CdS (cadmium(II) sulfide) (P6_3/mmc) (+2% strain applied along the [11-20] axis) was studied in HSE06@PBE, where its calculated band gap equals 1.58 eV. Experimentally, unstrained CdS (P63mc) has a band gap of 2.4 eV (bulk).
Within GGA-PBEsol, GeHfO4 (P321) is found to have a volume of 21.4 Å³/atom. When GeHfO4 (I41/a) is measured, the volume is 10.34 Å³/atom (diffraction).
ordered In0.8Ga0.2Sb (R3m) (+1% strain applied along the [11-20] axis) was studied in GGA-PBE, where its volume equals 35.4 Å³/atom.
Within r²SCAN, Al3As2Sb (P3m1) is found to have a calculated band gap of 0.86 eV.
Within r2SCAN+rVV10, GaBAsP (R3m) (+1.5% uniaxial strain along [1-100], other dimensions held) is found to have an energy relative to the unstrained cell of 2.394 meV/atom and a uniaxial stress, positive in tension of 3.051 GPa.
A 2D form of ordered In0.75Ga0.25Se0.75S0.25 (under an in-plane biaxial strain of -1.5%) was studied in r²SCAN, where its hole mass (harmonic mean over directions) equals 0.356 m_e, its energy relative to the unstrained cell equals 4.108 meV/atom and its mean in-plane stress, positive in tension equals -1.306 N/m.
Within LDA, WTeO3Se3 (Cmm2) is found to have a lattice constant a of 7.708 Å, a lattice constant b of 9.520 Å, a lattice constant c of 5.504 Å, a density of 4.903 g/cm³, a mean distance to the nearest neighbour of 2.106 Å and a shortest distance from W to its first shell of neighbours of 1.717 Å.
Within GGA-PBEsol, ordered Sc2Hf0.5Zr0.5O5 (Amm2) ((001) biaxial strain, ε = -0.5%) is found to have a volume of 13.2 Å³/atom.